DFT results

beta-gallium mononitride(110), 11.1 Å film
functional: MS2
calculated smallest direct gap: 1.788 eV
observed: bulk GaN (cubic, F-43m): band gap 3.3 eV

GaAlAsSb in P3m1, (11-20) surface, 4.2 Å film
functional: HSE06
calculated smallest direct gap: 2.285 eV

orthorhombic germanium(II) sulfide in Pnma, two-dimensional crystal, 4 layers
functional: HSE06@PBE
calculated smallest direct gap: 1.950 eV
observed: bulk GeS (Pnma): smallest direct gap 1.6 eV (single crystal, room-temperature absorption)

dibismuth tritelluride in R-3m
functional: optB88-vdW
calculated smallest direct gap: 0.240 eV
observed: smallest direct gap 0.18 eV

bismuth sulphide in R-3m
functional: r2SCAN+D4
calculated smallest direct gap: 0.814 eV
observed: Bi2S3 (Pnma): smallest direct gap 1.7 eV (electrodeposited film)

Ag2BaS2(11-20) in P-3m1, 4.3 Å film
functional: PBE0@PBE
calculated smallest direct gap: 3.041 eV

PdPtS2Se2 in Pc, two-dimensional crystal, 1 layer
functional: HSE06@PBE
calculated smallest direct gap: 2.029 eV

Cd2P2Sr in P-3m1
functional: HSE06@PBE
calculated smallest direct gap: 1.379 eV
observed: band gap 1.29 eV (a direct gap, at 298 K, by photoluminescence, on a powder)

AlBr2N2Nb in Pm, two-dimensional crystal, 1 layer
functional: HSE06@PBE
calculated smallest direct gap: 3.361 eV

cubic boron monoarsenide(110), 10.2 Å film
functional: PBE+D3(BJ)
calculated smallest direct gap: 1.595 eV
observed: bulk BAs (zinc blende, F-43m): smallest direct gap 4.12 eV (300 K, spectroscopic ellipsometry)

Sb4S3Se3 in Pmc21, sheet, 1 layer
functional: PBE0@PBE
calculated smallest direct gap: 2.388 eV
observed: Sb4S3Se3 (alloy, Pnma): band gap 1.33 eV (nanostructure, optical absorption)

CsNiCl3-type cesium cadmium tribromide
functional: PBE
calculated smallest direct gap: 2.885 eV
observed: optical gap 4.1 eV (experimental value quoted from earlier work)

beta-gallium monosulfide in P63/mmc
functional: HSE06@PBE
calculated smallest direct gap: 2.667 eV
observed: smallest direct gap 2.8 eV (298 K, approximate one-photon absorption edge)

wurtzite boron monophosphide(10-10) in P63mc, 11.1 Å film
functional: HSEsol
calculated smallest direct gap: 2.269 eV
observed: BP (F-43m): smallest direct gap 4.25 eV (film, photo- and electroreflectance)

CdMg2O3 in I4/mmm
functional: PBE0@PBE
calculated smallest direct gap: 4.809 eV

Hf2SSe5Zr in Cm
functional: HSE06@PBE
calculated smallest direct gap: 1.569 eV